Computed values

GGA-PBE run on GaSb (gallium antimonide) (I-4m2), (100) surface plane, film 16.6 angstroms in thickness finished: calculated Eg = 0.0 eV [experimental value: bulk GaSb (zincblende, F-43m): band gap = 0.75 eV (300 K, direct)]
PW91 run on intermetallic TiNbCu2 (P2/m) finished: calculated Eg = 0.0 eV
GGA-PBE run on calcium chromium sulfide (CaCr2S4) (Fd-3m) finished: calculated Eg = 1.3 eV
GGA-PBEsol run on titanium cobalt nickel silicide (Ti2Co2NiSi4) (P3m1), (11-20) surface plane, film 7.5 angstroms in thickness finished: calculated Eg = 0.0 eV
GGA-PBE run on gallium aluminum arsenide (GaAl4As5) (R3m), (11-20) surface plane, film 6.1 angstroms in thickness finished: calculated Eg = 0.3 eV
PW91 run on A15 Nb3Ga (Pm-3n) finished: calculated Eg = 0.0 eV [experimental value: band gap = 0 eV (a metal, no gap)]
r²SCAN run on B2NP (P3m1), (11-20) surface plane, film 8.6 angstroms in thickness finished: calculated Eg = 1.0 eV
AM05 run on Ca2SbBr (P-6m2), (11-20) surface, 5.3 Å film finished: calculated Eg = 1.8 eV
r²SCAN run on InGaSeTe (R3m), free-standing 2D crystal, 1L finished: calculated Eg = 2.1 eV
B3PW91 run on Sn2Ge2Se2STe (Pm) finished: calculated Eg = 1.3 eV
HSE run on Zn2AsBr (R3m), (11-20) surface plane, film 6.1 angstroms in thickness finished: calculated Eg = 2.3 eV
GGA-PBE run on intermetallic WMo2 (I4/mmm), (001) surface plane, film 9.4 angstroms in thickness finished: calculated Eg = 0.0 eV